Computed values

crystal & space group & case & method & remark & result & lab value \\
\hline
Al$_{6}$P$_{5}$As & P3m1 & - & r2SCAN+rVV10 & - & CBM effective mass 0.34 mₑ & - \\
Ta$_{2}$NbN$_{3}$ & Cm & - & revTPSS & - & density of electronic states g(E) within roughly 0.2 eV on either side of the Fermi level 0.044 states/eV per atom & - \\
TaReTe4 & P-6m2 & - & r2SCAN & - & calculated bandgap 0.00 eV & - \\
ZrSSe & C2/m & +0.75% uniaxial strain along [010] & PET-OMat-S+D3(BJ) (machine-learned potential) & without LO-TO splitting & ω$_{max}$(Γ) 313 cm⁻¹ & - \\
CsBiF$_{6}$ (caesium hexafluorobismuthate) & R-3 & +1% biaxial strain in the (0001) plane, other dimensions held & PBE & - & E(ε) − E(0) -0.368 meV/atom; mean in-plane normal stress in the tension-positive convention 0.223 GPa & - \\
Nb2Ti3N5 & I4/mmm & +3% uniaxial strain along [100] & LDA & - & density of electronic states g(E) within roughly 0.2 eV on either side of the Fermi level 0.441 states/eV per atom; E(ε) − E(0) 11.02 meV/atom; σ$_{uniaxial}$ (tensile > 0) 12.03 GPa & - \\
cubic trilithium antimonide & - & +2.4% biaxial strain in the (111) plane & GW (G0W0 from PBEsol) & - & calculated lowest direct bandgap 2.626 eV & Li3Sb (Fm-3m): smallest direct gap 3.1 eV (film, optical) \\
Hf$_{2}$Si$_{3}$C$_{3}$Sn$_{2}$ & R3m & - & LDA & - & volume 16.0 Å³/atom & - \\